Calculated properties

With PET-OMat-S (machine-learned potential), we obtain for B4N3P (Cm) (+1.5% biaxial strain in the (001) plane) a mean atomic volume of 7.5 A^3/atom.
With PBE, we obtain for CrMoC (I-4m2) (on the lattice of WMoC) a computed band gap E_g of 0.00 eV.
Calculations on CoPtSi2 (P21) (-1% biaxial strain in the (001) plane) with PBE yield an a-axis lattice constant of 4.541 Å, a length of lattice vector b of 4.629 Å, a lattice parameter c of 4.877 Å, a mass density of 10.05 g/cm^3, an average nearest-neighbor distance ⟨d_NN⟩ of 2.361 Å and a smallest first-neighbour distance of platinum of 2.432 Å.
With LDA, we obtain for NaAgCl2 (P-3m1) a mean atomic volume of 20.1 A^3/atom.
With PBEsol, we obtain for delta′-NbN (P6_3/mmc) (+1.6% biaxial strain in the (0001) plane, other dimensions held) a min. optical phonon freq. at Γ (imag. as negative) of 159.0 1/cm.
With PET-OMAD-S (machine-learned potential), we obtain for ZrCo6Ge6 (P6/mmm) (+4.5% shear strain between [0001] and [1-100]) a strain energy per atom of 6.340 meV/atom and a σ_shear of 3.522 GPa.
With PBE+U, we obtain for Li5MnO4 (Aea2) a mean atomic volume of 10.0 A^3/atom.
With SevenNet-l3i5+D3(BJ) (machine-learned potential), we obtain for Al4As3Bi (P3m1) a G_Hill of 22.74 GPa, a Young's modulus E in the Hill approximation of 60.57 GPa, an elastic stiffness c11 of 90.15 GPa, an elastic stiffness c12 of 45.45 GPa, an elastic stiffness c13 of 39.65 GPa and an elastic stiffness c33 of 111.4 GPa.
With LAK, we obtain for ReO3-type WO3 (remark: doubtful: it includes the strain energy of another functional's geometry) an E − E(P21/c) of 39.00 meV/atom.
With r2SCAN, we obtain for K2TaNbO6 (R3m) (-0.75% biaxial strain in the (0001) plane) a m_e* of 0.49 mₑ.
With mBJ, we obtain for ZnGeSi2O7 (C2) a computed band gap E_g of 5.34 eV.
With PBEsol, we obtain for Ba2LaCu3O7 (Pmmm) a formation energy from the elements of -1.89 eV/atom.
Calculations on BaAg2SnS4 (I222) (+0.5% biaxial strain in the (001) plane) with PBEsol yield a strain energy per atom of 0.284 meV/atom and an avg. in-plane stress (+ = tension) of 0.421 GPa.
Calculations on Y3CF5 (P-62m) with HSE06@PBE yield a computed band gap E_g of 2.22 eV.
With PET-MAD-S 1.6 (machine-learned potential), we obtain for LaTaO4 (Cmc21) (+3% biaxial strain in the (001) plane) a mean atomic volume of 14.1 A^3/atom. In the lab, unstrained LaTaO4 (Cmc21) shows a volume of 13.70 Å³/atom (diffraction).
With GFN1-xTB (tight binding), we obtain for Ge5Si11 (Pm) (-1% biaxial strain in the (001) plane) a computed band gap E_g of 0.29 eV.
With r2SCAN, we obtain for ordered Cd0.75Zn0.25S0.5Se0.5 (Pm) (+1.5% uniaxial strain along [010]) a m_e* of 0.13 mₑ.
Calculations on Pb2SbBr (P3m1) (+1.5% biaxial strain in the (0001) plane, other dimensions held) with PBE0@PBE yield a computed lowest direct band-gap energy E_dir of 1.298 eV.
With PBEsol, we obtain for Ta3SnSe6 (P6_3/mcm) a mass density of 8.098 g/cm^3, an average nearest-neighbor distance ⟨d_NN⟩ of 2.617 Å, an a-axis lattice constant of 5.964 Å, a lattice parameter c of 15.12 Å and an average distance from the Se site to its 3 nearest neighbors of 2.589 Å.
With PBE+rVV10L, we obtain for ordered In0.5Ga0.5Te (I222) (+1.6% biaxial strain in the (001) plane) a mean atomic volume of 30.4 A^3/atom.
Calculations on ReMoO5 (Cc) (+2% biaxial strain in the (100) plane) with PBE yield a mean atomic volume of 12.2 A^3/atom.
With SevenNet-l3i5 (machine-learned potential), we obtain for PbSb2O6 (P-31m) (at 4.5 GPa) a mean atomic volume of 14.5 A^3/atom. When PbSb2O6 (P-31m) at ambient pressure is measured, the volume is 14.54 Å³/atom (diffraction).
With PBEsol, we obtain for AlIn5As6 (Cm) (+2% uniaxial strain along [010]) a mean atomic volume of 27.3 A^3/atom.
Calculations on L12 CuNi3 with PBE (remark: without LO-TO splitting) yield an ω_max(Γ) of 245 1/cm.
With GFN1-xTB (tight binding), we obtain for SiSn (Pmma) (-3% uniaxial strain along [010]) (remark: without LO-TO splitting) an ω_max(Γ) of 459 1/cm.
Calculations on Al3B3N4Sb2 (P3m1) with PBE+D3(BJ) (remark: doubtful: the cell may not be fully relaxed) yield a mean atomic volume of 18.9 A^3/atom.
With LDA, we obtain for rock-salt TiN (Fm-3m) a density of states N(E) averaged over approximately E_F ± 0.2 eV of 0.405 states/eV per atom, an average electron speed at the Fermi level of 7.292 10⁵ m/s, a G_Hill of 215.7 GPa, a Young's modulus E in the Hill approximation of 530.1 GPa, an elastic stiffness c11 of 701.2 GPa and an elastic stiffness c12 of 138.1 GPa. As measured, it has a shear modulus of 210 GPa (polycrystal, 298 K), a Young's modulus of 440 GPa, a C11 of 625 GPa (cubic) and a C12 of 165 GPa (cubic).
With PET-OMAD-S (machine-learned potential), we obtain for ordered Ga0.5Al0.5Bi (P3m1) (+2% biaxial strain in the (0001) plane) a mean atomic volume of 32.8 A^3/atom.
Calculations on SnO2 (C2/c) with LDA (remark: doubtful: it relaxed to a cell whose proportions differ from the given one's by over 8%) yield a mean atomic volume of 14.8 A^3/atom. As measured, SnO2 (P42/mnm) has a volume of 11.92 Å³/atom (diffraction).
With PBEsol, we obtain for Li2BiNbO6 (R-3) a m_e* of 0.70 mₑ.
Calculations on a two-dimensional crystal of InB2N3 with LDA yield an a-axis lattice constant of 4.844 Å, an average nearest-neighbor distance ⟨d_NN⟩ of 1.550 Å, a thickness t measured between outermost atomic centres of 0.000 Å, a smallest first-neighbour distance of indium of 2.003 Å and a longest In bond length in the first coordination shell of 2.003 Å.
With PBEsol, we obtain for ZnSiN2 (P3m1) a bulk elastic modulus of 182 GPa.